Simulation summary

HSE06+D3(BJ) predicts that C10H24P2O4 (C2/m) (+2% uniaxial strain parallel to [001]) has a calculated direct gap Eg,dir of 5.053 eV. Measurements on unstrained AgGaS2 (I-42d) find a band gap of 2.7 eV. r2SCAN+SOC predicts that silver gallium sulfide (AgGaS2) (P-4m2) (fixed AgGaSe2 cell) has a calculated direct gap Eg,dir of 0.640 eV. HSE06 predicts that CsLi3Ta4O12 (Im-3) has a calculated direct gap Eg,dir of 3.834 eV and a median optical transition energy E_med of 7.866 eV. Experiment gives unstrained Ca3SiO (Imma) a band gap of 0.87 eV (powder, diffuse reflectance). HSE06 predicts that Ca3SiO (Imma) (-1% uniaxial strain parallel to [100]) has a calculated direct gap Eg,dir of 0.585 eV, a strain energy per atom of 0.913 meV per atom and a longitudinal stress in uniaxial tension (+) or compression (−) of -1.309 GPa.